Crystal; Symmetry; Case; Functional; Result; expt.
low quartz (SiO₂); -; (0001) biaxial strain, ε = -2%; PBEsol; static dielectric constant 4.7; unstrained SiO2 (quartz, P3121): static permittivity = 4.3 (293 K)
YScO₃; P2/m; (001) biaxial strain, ε = -1%; PBE; "longest distance from O to its first shell of neighbours 2.868 Å; strain normal to the (001) plane 1.156 %"; -
SnSi₃; P4̄m2; -; PBEsol; volume 23.2 Å³/atom; -
Na₂Li₃CrF₈; R3̄m; -; PBE+U; volume 12.4 Å³/atom; -
Ta2Nb3N5; Cm; -; PET-MAD-S 1.6 (machine-learned potential); volume 10.8 Å³/atom; -
TiAs; P6₃/mmc; shear strain of +3% between the [11̄00] and [112̄0] directions; PBEsol; "density of states within about 0.2 eV of the Fermi level 0.423 states/eV per atom; energy relative to the unstrained cell 2.800 meV/atom; shear stress 1.777 GPa"; -
Zr₂CN; R3̄m; -; PET-OMat-S (machine-learned potential); volume 12.6 Å³/atom; -
BiI₃; -; two-dimensional (2D) nanosheet; LDA; ionization potential 6.56 eV; -
rutile HfO₂; -; -; CHGNet 0.3.0 (machine-learned potential); volume 12.7 Å³/atom; HfO2 (P21/c): volume = 11.53 Å³/atom (diffraction)
Fe₂Pt₃Co₃; P4mm; -; MACE-MPA-0 (machine-learned potential); formation energy -0.12 eV/atom; -
Cd₄Hg₂SeS₅; P3m1; -; PBEsol; "lattice constant a 4.161 Å; lattice constant c 20.37 Å; density 5.925 g/cm³; mean distance to the nearest neighbour 2.537 Å"; -
GeBi₃SbTe₇; P3m1; (0001) biaxial strain, ε = -0.75%; HSE06@PBE; calculated smallest direct gap 0.625 eV; -